Computed values

When the (101) surface of Al$_{3}$Ta (tantalum trialuminide) [I4/mmm, no. 139] (outer planes as cut: Al/Ta/Al/Al at depths of 0.0/0.9/1.8/2.6 Å, axes: 3.8 × 3.8 × 8.6 Å) is calculated with r²SCAN+rVV10//rev-vdW-DF2 (remark: not checked against measurements), the work function is 4.6 eV. Experiment gives Al3Ta (phase not stated) a work function of 3 eV (1500 K, approximate).
When the (101) surface of Pt$_{2}$Si (diplatinum silicide) [I4/mmm, no. 139] (outer planes as cut: Pt/Si/Pt/Pt at depths of 0.0/0.8/1.7/3.3 Å, axes: 4.0 × 4.0 × 6.0 Å) is calculated with rev-vdW-DF2 (remark: not checked against measurements), the work function is 5.2 eV. When Pt2Si (I4/mmm) is measured, the work function is 5.17 eV (photoemission in ultrahigh vacuum).
We ran r²SCAN+rVV10 on rescaled PBEsol geometries on the (153) surface of CoSi2 (fluorite structure, unreconstructed, terrace ending in a whole Si-Co-Si layer, vicinal to (111), lowest-energy edge termination in PBEsol at midway chemical potentials, whose least coordinated atom is Si with 5 neighbours, with 1 more Si atom per period than the crystal and its terraces would have) (remark: not checked against measurements) and found that its work function is 5.0 eV.
When the (10-11) surface of Al$_{5}$W [P6$_{3}$22, no. 182] (outer planes as cut: Al/Al/Al/Al at depths of 0.0/0.3/0.6/1.0 Å, number 1 by rising energy of 3 such terminations, which differ deeper down) is calculated with rev-vdW-DF2 (remark: not checked against measurements), the work function is 4.7 eV.
We ran r²SCAN on (111) cleavage through a layer of substitutional Cu on Al sites in Al (aluminium) [Fm-3m, no. 225] (copper sheet concentration 3.63/nm², equivalent to 1 in every 4 primitive planar cells, neutral supercell, split at an interlayer distance of 2.30 Å and then relaxed, Cu on the exposed face) and found that its work function (of the face with Cu) is 4.1 eV.
We ran r²SCAN+rVV10//rev-vdW-DF2 on the (10-11) surface of Pd2Si [P-62m] (outer planes as cut: Pd/Pd/Pd/Si at depths of 0.0/0.3/0.8/1.0 Å) (remark: not checked against measurements) and found that its work function is 4.6 eV. Experimentally, Pd2Si (P-62m) has a work function of 5.1 eV (approximate mid-value of reported values).
When Ir(111) with Mg in a quarter of its top layer is calculated with RPBE (remark: the added element's arrangement is assumed), the work function is 4.7 eV.
We ran RPBE on a pseudomorphic rhodium monolayer on ruthenium (0001) (remark: the added element's arrangement is assumed) and found that its work function is 4.8 eV.
When the crystal surface cut parallel to the (11 9 -1) plane of Cu (copper) [Fm-3m, no. 225] (stepped surface with (110) terraces, unreconstructed) is calculated with r²SCAN+rVV10 on rescaled PBEsol geometries (remark: not checked against measurements), the work function is 4.5 eV.
We ran RPBE//rev-vdW-DF2 on the (310) surface of AlCu [C2/m, no. 12] (outer planes as cut: Cu/Al2/Al/Cu at depths of 0.0/0.4/0.5/0.9 Å, axes: 12.1 × 4.1 × 6.9 Å) (remark: not checked against measurements) and found that its work function is 4.3 eV.
When Pt(111) under 1.5% of biaxial compression is calculated with PBEsol, the work function is 5.8 eV.
We ran rev-vdW-DF2 on the (110) surface of Ni$_{2}$Si (dinickel silicide) [Pnma, no. 62] (outer planes as cut: Ni/Si/Si/Ni at depths of 0.0/0.1/0.4/0.5 Å, axes: 5.0 × 3.7 × 7.0 Å) (remark: not checked against measurements) and found that its work function is 5.0 eV. In the lab, Ni2Si (Pnma) shows a work function of 4.94 eV.
We ran RPBE//rev-vdW-DF2 on the (101) surface of NiSi (nickel monosilicide) [Pnma, no. 62] (outer planes as cut: Si/Ni/Ni/Ni2 at depths of 0.0/0.1/0.2/1.6 Å, axes: 5.2 × 3.4 × 5.6 Å) (remark: not checked against measurements) and found that its work function is 4.4 eV. As measured, NiSi (Pnma) has a work function of 4.7 eV.
We ran PBEsol on the (1 1 -1) surface of MoSi2 (C11b structure, unreconstructed, vicinal to (110), third lowest-energy edge termination in PBEsol at midway chemical potentials, whose least coordinated atom is Mo with 5 neighbours, with 1 fewer Si atom per period than the crystal and its terraces would have) (remark: not checked against measurements) and found that its work function is 3.7 eV.
When the tungsten (110) surface with a quarter of its top-layer atoms replaced by lead is calculated with RPBE (remark: the added element's arrangement is assumed), the work function is 4.0 eV.
When the (111) surface of Mo3Al [Pm-3n] (outer planes as cut: Al/Mo3/Al/Mo3 at depths of 0.0/0.7/1.4/2.1 Å) is calculated with r²SCAN+rVV10//rev-vdW-DF2 (remark: not checked against measurements), the work function is 4.3 eV.
We ran rev-vdW-DF2 on the (111) surface of RhSi (rhodium monosilicide) [Pnma, no. 62] (outer planes as cut: Rh/Si2/Rh/Si at depths of 0.0/0.1/0.3/0.4 Å, axes: 5.6 × 3.1 × 6.4 Å) (remark: not checked against measurements) and found that its work function is 5.0 eV.
We ran PBEsol on the crystal surface cut parallel to the (1 1 -2 10) plane of Co (cobalt metal) [P6$_{3}$/mmc, no. 194] (stepped surface with (0001) terraces, unreconstructed) (remark: not checked against measurements) and found that its work function is 4.6 eV.
We ran optB88-vdW//rev-vdW-DF2 on the (100) surface of PtAl$_{2}$ (platinum dialuminide) [Fm-3m, no. 225] (outer planes as cut: Pt/Al2/Pt/Al2 at depths of 0.0/1.5/3.0/4.4 Å) (remark: not checked against measurements) and found that its work function is 4.7 eV.
We ran PBEsol on Mo(110) with Ni in a quarter of its top layer (remark: the added element's arrangement is assumed) and found that its work function is 4.5 eV.
We ran r²SCAN+rVV10//rev-vdW-DF2 on the (10-10) surface of Ti5Si3 [P63/mcm] (outer planes as cut: Ti2Si2/Ti2/Ti2/Si2 at depths of 0.0/1.6/2.2/2.5 Å) (remark: not checked against measurements) and found that its work function is 4.0 eV. In experiments on Ti5Si3 (P63/mcm), the work function is 3.71 eV.
We ran optB88-vdW//rev-vdW-DF2 on the (101) surface of TiSi (titanium monosilicide) [Pnma, no. 62] (outer planes as cut: Ti/TiSi/Si/Si at depths of 0.0/1.0/1.4/2.2 Å, axes: 6.5 × 3.6 × 5.0 Å) (remark: not checked against measurements) and found that its work function is 3.4 eV.
When the (112) surface of NiSi$_{2}$ (nickel disilicide) (fluorite structure, unreconstructed, terrace ending in a whole Si-Ni-Si layer, vicinal to (111), lowest-energy edge termination in PBEsol at midway chemical potentials, whose least coordinated atom is Si with 5 neighbours, stoichiometric) is calculated with PBEsol (remark: not checked against measurements), the work function is 4.9 eV.
When the (100) surface of Rh2Si [Pnma] (outer planes as cut: Rh/Rh/Rh/Si at depths of 0.0/0.3/1.0/1.3 Å, axes: 5.5 × 3.9 × 7.4 Å) is calculated with optB88-vdW//rev-vdW-DF2 (remark: not checked against measurements), the work function is 4.6 eV.
We ran rev-vdW-DF2 on the (101) surface of IrSi (iridium monosilicide) [Pnma, no. 62] (outer planes as cut: Ir2/Si/Si/Si at depths of 0.0/0.2/0.7/1.7 Å, axes: 5.6 × 3.3 × 6.3 Å) (remark: not checked against measurements) and found that its work function is 4.9 eV. In experiments on IrSi (Pnma), the work function is 5.08 eV (photoemission in UHV).
When the (010) surface of ScSi (scandium monosilicide) [Cmcm, no. 63] (outer planes as cut: Si/Sc/Sc/Si at depths of 0.0/0.6/2.8/3.3 Å, axes: 4.0 × 9.9 × 3.7 Å) is calculated with RPBE//rev-vdW-DF2 (remark: not checked against measurements), the work function is 4.7 eV.
When the (110) surface of AlIr [Pm-3m, no. 221] is calculated with rev-vdW-DF2 (remark: not checked against measurements), the work function is 5.2 eV.
When the (111) surface of Mo$_{3}$Si (trimolybdenum silicide) [Pm-3n, no. 223] (outer planes as cut: Si/Mo3/Si/Mo3 at depths of 0.0/0.7/1.4/2.1 Å) is calculated with RPBE//rev-vdW-DF2 (remark: not checked against measurements), the work function is 4.2 eV.
When the (111) surface of CuAl$_{2}$ (copper dialuminide) [I4/mcm, no. 140] (outer planes as cut: Al/Cu2/Al/Al2 at depths of 0.0/0.2/0.4/1.0 Å, axes: 6.0 × 6.0 × 4.9 Å) is calculated with rev-vdW-DF2 (remark: not checked against measurements), the work function is 4.3 eV.
When the (213) surface of NbAl3 [I4/mmm] (outer planes as cut: Al/Nb/Al/Al at depths of 0.0/0.4/0.7/1.1 Å, axes: 3.8 × 3.8 × 8.6 Å) is calculated with optB88-vdW//rev-vdW-DF2 (remark: not checked against measurements), the work function is 4.4 eV.
When the (110) surface of Mo5Si3 [I4/mcm] (outer planes as cut: Si2/Mo2/Si/Mo2 at depths of 0.0/1.0/1.1/2.1 Å, axes: 9.7 × 9.7 × 4.9 Å) is calculated with r²SCAN+rVV10//rev-vdW-DF2 (remark: not checked against measurements), the work function is 4.9 eV.
We ran r²SCAN+rVV10 on 1/4 ML O on Rh(111) (remark: the slab's magnetism may be an artefact; the added element's arrangement is assumed) and found that its work function is 5.8 eV.